1. triclinic Gd₃AuO₆ (P1̄, no. 2): r2SCAN largest atomic moment 6.86 μB, magnetisation 0.00 T, lead of parallel spins over the best other order -4 meV per magnetic atom
2. tetragonal Cs₄K₂CuSi₂O₈ (P4₂/mnm, no. 136): r2SCAN (remark: the magnetic order is undecided) largest atomic moment 0.61 μB, magnetisation 0.03 T, lead of parallel spins over the best other order 0.0 meV per magnetic atom
3. Zr3Mn2Ni4 (P-1): r2SCAN largest atomic moment 3.18 μB, magnetisation 0.46 T, size of the spin polarisation at Fermi level 20 %, lead of parallel spins over the best other order 16 meV per magnetic atom
4. orthorhombic TbFeO₃ (terbium orthoferrite) (Pnma, no. 62): r2SCAN+U (remark: 4f moments left out) largest atomic moment 3.93 μB, magnetisation 0.00 T, lead of parallel spins over the best other order -210 meV per magnetic atom [measured: ordered moment = 8.6 μB (for Tb, 1.5 K, total of two non-collinear modes, neutron diffraction), saturation magnetisation = 0.0137 T (orthoferrite, weak net moment)]
5. MnGa2 (P4/mmm): r2SCAN largest atomic moment 2.53 μB, magnetisation 0.00 T, size of the spin polarisation at Fermi level 0.00 %, lead of parallel spins over the best other order -30 meV per magnetic atom
6. hexagonal GdNi₅ (P6/mmm, no. 191): r2SCAN largest atomic moment 7.09 μB, magnetisation 0.76 T, size of the spin polarisation at Fermi level 56 %, lead of parallel spins over the best other order -18 meV per magnetic atom [measured: saturation moment per atom = 1.033 μB]
7. monoclinic Lu₈Bi₇SiO₃₂ (C2, no. 5): r2SCANh (remark: the magnetic order is undecided) largest atomic moment 0.23 μB, magnetisation 0.02 T
8. 6H-perovskite Ba₃NiIr₂O₉: r2SCAN largest atomic moment 1.73 μB, magnetisation 0.34 T, size of the spin polarisation at Fermi level 100 %, lead of parallel spins over the best other order 17 meV per magnetic atom
9. monoclinic Co₂P₂O₇ (dicobalt diphosphate) (P2₁/c, no. 14): r2SCAN+U+rVV10 largest atomic moment 2.62 μB, magnetisation 0.00 T, lead of parallel spins over the best other order -3 meV per magnetic atom
10. Co3Al2Si3O12 (Ia-3d): r2SCAN+U largest atomic moment 2.68 μB, magnetisation 0.00 T, lead of parallel spins over the best other order -1 meV per magnetic atom
11. BiRu2O6 (P-31m): HSE06 (remark: the magnetic order is undecided) largest atomic moment 1.35 μB, magnetisation 0.00 T
12. triclinic Ca₄Ti₄O₁₁ (P1, no. 1): r2SCAN+rVV10 (remark: the magnetic order is undecided) largest atomic moment 0.30 μB, magnetisation 0.10 T, size of the spin polarisation at Fermi level 67 %, lead of parallel spins over the best other order 4 meV per magnetic atom
13. orthorhombic MgInCrO₄ (Imma, no. 74): r2SCANh largest atomic moment 2.48 μB, magnetisation 0.00 T, lead of parallel spins over the best other order -8 meV per magnetic atom
14. PdPt3 (I4/mmm): r2SCAN largest atomic moment 0.45 μB, magnetisation 0.28 T, size of the spin polarisation at Fermi level 26 %, lead of parallel spins over the best other order 4 meV per magnetic atom
15. triclinic Li₅Nb₆O₁₈ (P1, no. 1): r2SCAN (remark: the magnetic order is undecided) largest atomic moment 0.71 μB, magnetisation 0.04 T, lead of parallel spins over the best other order 0.0 meV per magnetic atom
16. rhombohedral CrB₂ (chromium diboride) (R3̄m, no. 166): r2SCAN (remark: the magnetic order is undecided) largest atomic moment 0.27 μB, magnetisation 0.00 T, size of the spin polarisation at Fermi level 0.00 %, lead of parallel spins over the best other order -1 meV per magnetic atom [measured: CrB2 (hexagonal C32 (AlB2-type), P6/mmm): ordered moment = 0.5 μB (single crystal, for Cr, neutron scattering)]
17. triclinic Ti₇Nb₈FeC₁₆ (P1̄, no. 2): r2SCAN largest atomic moment 3.26 μB, magnetisation 0.00 T, size of the spin polarisation at Fermi level 0.00 %, lead of parallel spins over the best other order -47 meV per magnetic atom
18. Mn5Co4Al9 (C2/m): r2SCAN largest atomic moment 3.04 μB, magnetisation 0.66 T, size of the spin polarisation at Fermi level 13 %, lead of parallel spins over the best other order 7.4 meV per magnetic atom
19. monoclinic Mn₃(PO₄)₂ (trimanganese bis(orthophosphate)) (P2₁/c, no. 14): r2SCAN+rVV10 largest atomic moment 4.24 μB, magnetisation 0.00 T, lead of parallel spins over the best other order -29 meV per magnetic atom
20. A15 Ti₃Pd: r2SCAN (remark: the magnetic order is undecided) largest atomic moment 0.44 μB, magnetisation 0.09 T, size of the spin polarisation at Fermi level 1 %, lead of parallel spins over the best other order -6 meV per magnetic atom
21. MoIn31Sn16S16 (P2): r2SCAN+rVV10 (remark: the magnetic order is undecided) largest atomic moment 1.96 μB, magnetisation 0.00 T, lead of parallel spins over the best other order -2 meV per magnetic atom
22. hexagonal VFeSi (P6̄2m, no. 189): r2SCAN largest atomic moment 2.10 μB, magnetisation 0.00 T, size of the spin polarisation at Fermi level 0.00 %, lead of parallel spins over the best other order -77 meV per magnetic atom
23. monoclinic Ni₇CrTa₁₆O₄₈ (C2/m, no. 12): r2SCAN+U (remark: the magnetic order is undecided) largest atomic moment 2.95 μB, magnetisation 0.03 T, lead of parallel spins over the best other order -11 meV per magnetic atom
24. triclinic Ag₈Hg₇MoSb₈Se₁₆ (P1, no. 1): r2SCAN+rVV10 (remark: the magnetic order is undecided) largest atomic moment 1.89 μB, magnetisation 0.02 T, size of the spin polarisation at Fermi level 32 %, lead of parallel spins over the best other order -1 meV per magnetic atom
25. rhombohedral Y₁₆BiHf₁₅O₅₆ (R3̄m, no. 166): r2SCAN (remark: the magnetic order is undecided) largest atomic moment 0.13 μB, magnetisation 0.01 T
26. tetragonal TiTa₂ (I4/mmm, no. 139): r2SCAN largest atomic moment 0.81 μB, magnetisation 0.00 T, size of the spin polarisation at Fermi level 0.00 %, lead of parallel spins over the best other order -24 meV per magnetic atom
27. O3-type Na₃BiNi₂O₆: r2SCAN largest atomic moment 1.65 μB, magnetisation 0.00 T, lead of parallel spins over the best other order -2 meV per magnetic atom [measured: ordered moment = 2.16 μB (for Ni, 2 K, saturation magnetisation per Ni above 8.3 T)]
28. Mn23GeF48 (P1): r2SCAN+U largest atomic moment 4.26 μB, magnetisation 0.06 T, lead of parallel spins over the best other order -17 meV per magnetic atom
29. umangite (Cu₃Se₂): r2SCAN+rVV10 (remark: the magnetic order is undecided) largest atomic moment 0.11 μB, magnetisation 0.07 T, size of the spin polarisation at Fermi level 21 %, lead of parallel spins over the best other order 1 meV per magnetic atom
30. orthorhombic Pr₃Ni (Pnma, no. 62): r2SCAN (remark: 4f moments left out) largest atomic moment 0.02 μB, magnetisation 0.02 T, size of the spin polarisation at Fermi level 14 %
31. Mo₆Fe₇ mu phase: PBEsol (remark: the magnetic order is undecided) largest atomic moment 1.14 μB, magnetisation 0.23 T, size of the spin polarisation at Fermi level 13 %
32. trigonal Sr₁₇ScCu₁₈P₁₈ (P3̄m1, no. 164): r2SCAN (remark: the magnetic order is undecided) largest atomic moment 0.10 μB, magnetisation 0.00 T, size of the spin polarisation at Fermi level 19 %, lead of parallel spins over the best other order -5 meV per magnetic atom